RbMgAsBr₃Cl₃ [P1] / DFT-LDA / average electron effective mass 1.00 mₑ
ordered Mg₀.₄Cd₀.₆S₀.₈Se₀.₂ [Imm2] / GGA-PBEsol / speed of sound (shear waves, polycrystal) 2.058 km/s / Debye characteristic temperature from elastic data 237.7 K
Nb₅Mo intermetallic [Cmmm], uniaxial strain ε = -3.6% along [010] / HSE / volume per atom 17.3 Å³/atom
NaBC [P63/mmc], +3% biaxial strain in the (0001) plane / GGA-PBEsol (remark: doubtful) / ε(0) 12.6
Ba₂TiOS₃ [Immm] / MACE-MPA-0 (machine-learned potential) / G_Hill 30.97 GPa / E_Hill 79.24 GPa / VRH Poisson's ratio 0.279 / aggregate compressional wave velocity VP 4.765 km/s / speed of sound (shear waves, polycrystal) 2.636 km/s / Debye characteristic temperature from elastic data 306.8 K
YLuH₄S₄Cl₂ [Pm] / r²SCAN / mean bond length at the Lu site for 8-fold coordination 2.799 angstrom / mean bond length at the Y site for 8-fold coordination 2.835 angstrom
ordered AlP₀.₈As₀.₂ [I4̄m2] / GGA-PBEsol / speed of sound (shear waves, polycrystal) 4.098 km/s / Debye characteristic temperature from elastic data 492.9 K
Au₆Zn₂Cu intermetallic [P1̄] / PET-MAD-S 1.6 (machine-learned potential) (remark: doubtful: the cell and its end members may not have kept one structure) / formation energy referenced to the C2/m phases of Au₂Cu and Au₂Zn -11.34 meV atom⁻¹
TaAu [P4/nmm], +1.2% uniaxial strain along [100] / EAM (force field) / E_strain 0.805 meV atom⁻¹ / σ_uniaxial (tensile > 0) 1.150 GPa
lithium zinc nitride [F4̄3m] / GW (G0W0 from PBE) / calculated band gap 1.39 eV; vs expt.: band gap = 1.98 eV (photoacoustic spectroscopy)
CdB₂TiO₆ [R3̄] / HSE / average electron effective mass 1.94 mₑ
strontium zinc oxide (Sr₂ZnO₃) [Immm] / GGA-PBEsol (remark: doubtful) / mean electronic dielectric constant ε∞ 4.529 / orientationally averaged refractive index in the long-wavelength limit 2.128
indium tin iodide (In₂SnI₄) [C2/m] / DFT-LDA (remark: doubtful: it includes the strain energy of another functional's geometry) / heat of formation -0.67 eV atom⁻¹
CaGeTe₂ [R3̄m], 4 GPa / GGA-PBEsol / wavenumber of the lowest-lying optical phonon at the Brillouin zone centre (negative if imaginary) 99.04 cm^-1 / mean electronic dielectric constant ε∞ 14.44 / orientationally averaged refractive index in the long-wavelength limit 3.800
RbK2TlCl4 [P2/m] / rSCAN (remark: doubtful: it includes the strain energy of another functional's geometry) / heat of formation -1.94 eV atom⁻¹
magnesium hafnium arsenide (MgHf₃As₄) [Pm3̄m] / HISS / electronic density of states near the Fermi level (within about 0.2 eV) 0.234 states/eV per atom / G_Hill 76.43 GPa / E_Hill 190.0 GPa / elastic stiffness constant C11 287.6 GPa / elastic stiffness constant C12 40.81 GPa / elastic stiffness constant C44 54.89 GPa
Pb3GeS3Se [R3m] / PET-MAD-S 1.6 (machine-learned potential) / volume per atom 25.7 Å³/atom
AgNi₄Zn₅ intermetallic [P4/mmm] / LAK / electronic density of states near the Fermi level (within about 0.2 eV) 0.326 states/eV per atom
vanadium aluminum carbide MAX phase, biaxially strained by -1% in the (101̄0) plane / PBEsol+DMFT / maximum PM-phase persistent d-shell moment 0.162 μB / highest instantaneous on-site magnetic moment of the d electrons 1.787 μB / ratio of the quasiparticle effective mass to the band mass 1.212
hafnium triselenide [P2₁/m], uniaxial strain ε = +0.75% along [010] / HISS / calculated band gap 1.33 eV; vs expt.: unstrained HfSe3 (P21/m): band gap = 1.02 eV
CaMgLa₂ intermetallic [Fm3̄m] / GGA-PBEsol / room-temperature resistivity 47.1 μΩ-cm
sodium cadmium aluminum sulfide (NaCd₂AlS₄) [I4̄2m], with the lattice vectors of NaMg₂AlS₄ / DSH / calculated band gap 4.05 eV
Sb₃O₄I [P4/mmm] / HSE / average electron effective mass 0.22 mₑ
magnesium bismuth oxide (MgBiO₃) [R3̄], biaxially strained by -1% in the (101̄0) plane / HISS / calculated band gap 2.81 eV